We ran PBE on the sodium molybdenum oxide NaMoO$_{3}$ [Pm$\bar{3}$m] and found that its magnetization M is 0.00 μB per atom.

When the gadolinium hafnium nitride GdHfN$_{2}$ [Fd$\bar{3}$m] is calculated with PBE, the magnetization M is 0.00 μB per atom.

We ran r2SCAN on LiOsAs [P4/nmm] and found that its magnetization M is 0.00 μB per atom.

We ran vdW-DF2 on (C$_{2}$H$_{8}$N)$_{2}$(Br$_{2}$)Br$_{2}$ [C2/m] and found that its magnetization M is 0.00 μB per atom.

We ran r2SCAN on BaMgTi2O6 [P-31m] and found that its magnetization M is 0.00 μB per atom.

When the Sr-Zn compound SrZn$_{2}$ [P4$_{3}$32] is calculated with r2SCAN, the magnetization M is 0.00 μB per atom.

We ran r²SCAN+rVV10 on NbSiS [P4/nmm] and found that its magnetization M is 0.00 μB per atom.

We ran r²SCAN+U on CrCO$_{3}$ [P2$_{1}$/m] and found that its magnetization M is 0.00 μB per atom.

We ran r²SCAN+U+rVV10 on Hg2MnI6 [C2/m] (remark: the magnetic order is undecided) and found that its magnetization M is 0.56 μB per atom.

We ran r2SCAN on the nickel manganese oxide Ni$_{2}$Mn$_{3}$O$_{8}$ [C2/m] and found that its magnetization M is 0.38 μB per atom.

When the manganese iron oxide Mn$_{2}$Fe$_{5}$O$_{12}$ [R3] is calculated with r²SCAN+U, the magnetization M is 0.00 μB per atom.

When VCrAsBr$_{2}$ [P$\bar{3}$m1] is calculated with r²SCAN+rVV10, the magnetization M is 0.00 μB per atom.

We ran r2SCAN on the Ca-Ir-Hg compound Ca$_{5}$IrHg$_{2}$ [Fmmm] and found that its magnetization M is 0.00 μB per atom.

We ran r2SCAN on Sc4EuS5 [#166] (remark: the magnetic order is undecided) and found that its magnetization M is 0.00 μB per atom.

We ran r²SCAN+U on Mo$_{2}$P$_{2}$O$_{7}$ [C2/m] and found that its magnetization M is 0.00 μB per atom.

We ran HSE06 on CaAlCH [P3m1] and found that its magnetization M is 0.00 μB per atom.

When FeVO3(OH) [Pmn21] is calculated with r²SCAN+U, the magnetization M is 0.00 μB per atom.

We ran r2SCAN on the potassium manganese copper arsenide KMn$_{2}$CuAs$_{2}$ [I4/mmm] and found that its magnetization M is 0.00 μB per atom.

We ran r²SCAN+rVV10 on BiMnO2Br [P4mm] and found that its magnetization M is 0.00 μB per atom.

We ran r2SCAN on K2Li3MnS4 [Ibam] and found that its magnetization M is 0.00 μB per atom.

When the Sr-Pd-Al compound SrPd$_{3}$Al$_{2}$ [P6/mmm] is calculated with r2SCAN, the magnetization M is 0.00 μB per atom.

When Mn2OF2 [P-1] is calculated with r²SCAN+U, the magnetization M is 0.00 μB per atom.

We ran PBE on the tungsten boride WB$_{2}$ [Pmmn] and found that its magnetization M is 0.00 μB per atom.

When the rubidium lithium aluminum fluoride Rb$_{2}$LiAlF$_{6}$ [Fm$\bar{3}$m] is calculated with r²SCAN0, the magnetization M is 0.00 μB per atom.

When Bi$_{2}$SeS$_{2}$ [P3m1] is calculated with r²SCAN+D4, the magnetization M is 0.00 μB per atom.

We ran r2SCAN on the samarium iridium phosphide SmIr$_{2}$P$_{2}$ [C2] (remark: 4f moments left out) and found that its magnetization M is 0.00 μB per atom.

We ran PBE on the scandium chromium oxide ScCrO$_{3}$ [R3c] and found that its magnetization M is 0.00 μB per atom.

We ran PBE on CrSrHO$_{2}$ [P4/mmm] and found that its magnetization M is 0.00 μB per atom.

We ran r²SCAN0 on the cesium potassium scandium fluoride Cs$_{2}$KScF$_{6}$ [Fm$\bar{3}$m] and found that its magnetization M is 0.00 μB per atom.

When the tantalum palladium sulfide Ta$_{3}$PdS [P4/nmm] is calculated with PBE, the magnetization M is 0.00 μB per atom.

We ran PBE on the Rh-Co-Sn compound Rh$_{2}$CoSn [I4/mmm] and found that its magnetization M is 0.57 μB per atom. Measurements on Rh2CoSn (I4/mmm) find a saturation moment per atom of 0.61 μB.

We ran PBE on the scandium beryllium aluminum boride Sc$_{3}$Be$_{3}$Al$_{2}$B [P$\bar{6}$2m] and found that its magnetization M is 0.00 μB per atom.